Calculated properties

monoclinic SnGa4Se7 [No. 7], ε_[001] = -1%, uniaxial; GGA-PBEsol (remark: doubtful); hole effective mass m_h* harmonically averaged over directions 1.476 m₀
cubic MgS [No. 225], lattice parameters set to MgSe values; r²SCAN; calculated min. direct gap 3.486 eV
Cu2SSe [P3m1], +1.5% uniaxial strain along [0001], other dimensions held; PBEsol+SOC; average DOS within approximately ±0.4 eV of the Fermi level 0.351 states/eV per atom
cubic Rb2InCuCl6 [No. 225]; GGA-PBEsol; volume 25.0 A^3/atom
Ti2MoN3 [P-3m1]; GGA-PBE; average DOS within approximately ±0.2 eV of the Fermi level 0.509 states/eV per atom
trigonal TaMoS2Se2 [No. 156], (0001) plane strained biaxially by -1.5%; PBE+D3(BJ); strain component in the direction normal to (0001) 0.522 %
Al2SeS [P-6m2]; DFT-LDA; E_form -0.81 eV atom⁻¹
tetragonal Co4NiGe10 [No. 139]; GGA-PBE; average DOS within approximately ±0.4 eV of the Fermi level 0.460 states/eV per atom
cubic BiSi3 [No. 229]; rSCAN; average DOS within approximately ±0.2 eV of the Fermi level 0.529 states/eV per atom
monoclinic AgInW2O8 [No. 13]; PBE0@PBE; calculated band gap 4.66 eV; vs lab value: AgInW2O8 (P2/c): band gap 3.12 eV (nanostructure, UV-vis diffuse reflectance)
tetragonal ordered PbS0.5Te0.5 [No. 123]; GGA-PBEsol; E_form -0.37 eV atom⁻¹
HfMn6Sn6 [P6/mmm], +1.5% biaxial strain in the (0001) plane; GGA-PBE; volume 17.8 A^3/atom